DFT results

compound; symmetry; system; method; remark; result; experimental value
Sr2OsH6; Fm-3m; (110) surface, 10.7 Å film; DFT-PBEsol; -; surface energy 0.76 J m⁻²; -
SrAuP; P63/mmc; Pb substituting for Au, 1 in 8; mBEEF; -; calculated HOMO-LUMO energy gap ΔEHL 0.000 eV; -
Au4 In2 Sb1 Sn1; Pmm2; -; DFT-PBEsol; -; mean atomic volume 21.2 Å^3/atom; -
As1 Cd6 K3 P5 Rb3; P31m; -; CAM-B3LYP; doubtful: it includes the strain energy of another functional's geometry; energy of mixing ΔE_mix (reference states: RbKCd2P2 and RbKCd2As2, both in space group P-3m1) 1.078 meV atom⁻¹; -
Ba1 O8 Sr1 W2; I-4m2; (100) facet, 3.9 Å thin film; DFT-HSE06; -; CBM depth below vacuum 2.03 eV; -
Mo2 Ni1 Rh1; I4/mmm; -; DFT (LDA); -; mean atomic volume 13.3 Å^3/atom; -
ZrTi3Si4O16; C2; -; MACE-MPA-0+D3(BJ) (machine-learned potential); -; mean atomic volume 9.2 Å^3/atom; -
La2Co2GeSi; P4mm; -; DFT-HSE06; doubtful: it relaxed to a cell whose proportions differ from the given one's by over 8%; calculated energy gap 0.00 eV; -
Au5 Ca6 Pd1; Cmmm; (010) facet, 15.1 Å thin film; DFT-HSE06; doubtful: it includes the strain energy of another functional's geometry; surface energy 0.62 J m⁻²; -
Au1 Ge5 Y8; I-4; neutral Y monovacancy (next to 1 Au and 2 Ge), 28 atoms/cell; DFT-r2SCAN; -; "mean radial shift ⟨Δr⟩ of the defect's first neighbours (negative if inward) 0.335 Å; largest host-atom relaxation distance 1.455 Å"; -
Ba1 Co1 O2; P3121; (10-10) facet, 6.6 Å thin film; PBEsol+U+SOC; doubtful: it includes the strain energy of another functional's geometry; surface energy 0.79 J m⁻²; -
Ir1 Rh4; R-3m; Ag substitutional on Rh (next to 3 Ir and 9 Rh), 1 of 28 replaced; DFT-PBEsol; -; average DOS within approximately ±0.4 eV of the Fermi level 1.270 states/eV per atom; -
Sc6Zr3SO2; C2/m; -; DFT-HSE06; -; mean atomic volume 19.0 Å^3/atom; -
ordered Ta0.2Nb0.8N; Cm; -; DFT-r2SCAN; -; heat of formation -1.38 eV atom⁻¹; -
BaRh4Sn6; I-42m; (001) surface, 9.6 Å film; DFT-r2SCAN; -; "average nearest-neighbor distance ⟨dNN⟩ 2.685 Å; geometric slab thickness excluding atomic radii 8.901 Å; shortest interatomic contact 2.559 Å"; -
MnCrAlO4 spinel; Imma; -; DFT (LDA); -; "calculated widest DOS gap near the Fermi level EF 1.187 eV; calculated HOMO-LUMO energy gap ΔEHL 1.187 eV"; -
aluminium chloride (AlCl3); R-3; -; rev-vdW-DF2; -; calculated energy gap 5.22 eV; -
Sn1 Ti1 Zr1; P4/nmm; (001) facet, 7.7 Å thin film; HSE12; -; calculated energy gap 0.00 eV; -
Sr2MnTe2F2; P-4m2; Cr substituting for Mn, 1 in 4; r2SCAN+rVV10; -; "total spin magnetic moment of the cell 1 μ_B; maximum local spin moment 4.419 μ_B"; -
Al1 Nb1 Pd2; P4/mmm; -; r2SCAN+SOC; doubtful: the average over energy may be far from the value at the Fermi level itself, and can even change the other way; average DOS within approximately ±0.4 eV of the Fermi level 0.584 states/eV per atom; -
InGa2Al5P8; Pm; B substituting for Al (site 3 of 5), 1 in 10; DFT-r2SCAN; -; "calculated widest DOS gap near the Fermi level EF 1.550 eV; calculated HOMO-LUMO energy gap ΔEHL 1.550 eV"; -
germanium disulfide (GeS2); I-42d; Fe substitutional on Ge, 1 of 16 replaced; DFT-HSE06; -; "calculated widest DOS gap near the Fermi level EF 1.313 eV; calculated HOMO-LUMO energy gap ΔEHL 0.875 eV; total spin magnetic moment of the cell 4 μ_B; maximum local spin moment 3.501 μ_B"; undoped GeS2 (phase not stated): band gap = 3.4 eV
Co2PdNi6; C2/m; (001) surface, 21.3 Å film; DFT (LDA); -; net magnetization 0.84 μB per atom; -
Au4 Rh1; -; (101) film, slab thickness ca. 10 Å, Miller indices {531} in the underlying cubic lattice, Pt substitution at the outermost Au positions; DFT-r2SCAN; -; work function φ 5.51 eV; -
beta-molybdenum digermanide; -; Ag substitutional on Ge, 1 of 18 replaced; DFT-r2SCAN; -; average DOS within approximately ±0.4 eV of the Fermi level 0.357 states/eV per atom; -
Ca1 In1 Mg1; P4/nmm; (100) facet, 13.3 Å thin film; rev-vdW-DF2; -; work function φ 3.34 eV; -
ordered MoS1.5Se0.5; Pmc21; neutral S monovacancy (site 2 of 3), 24 atoms/cell; GW (G0W0 from r2SCAN); -; "calculated widest DOS gap near the Fermi level EF 0.670 eV; calculated HOMO-LUMO energy gap ΔEHL 0.670 eV"; MoS1.5Se0.5 (alloy, P63/mmc): optical gap = 1.79 eV (1 layer, photoluminescence)
Al2 Ir1 La1; R3m; Co substitutional on Ir, 1 of 16 replaced; vdW-DF2; -; average DOS within approximately ±0.4 eV of the Fermi level 0.681 states/eV per atom; -
As1 S6 Sb3; P21/m; -; rVV10; -; mean atomic volume 25.6 Å^3/atom; -
Ni3W; Pm-3m; -; vdW-DF2; -; net magnetization 0.40 μB per atom; -
Cd1 Se3 Zn2; Cc; (010) facet, 12.3 Å thin film; DFT-r2SCAN; -; CBM depth below vacuum 3.96 eV; -
Br6 Cd1 In1 Tl1; -; (11-20) film, ~10 Å thick; DFT-PBEsol; -; CBM depth below vacuum 4.14 eV; -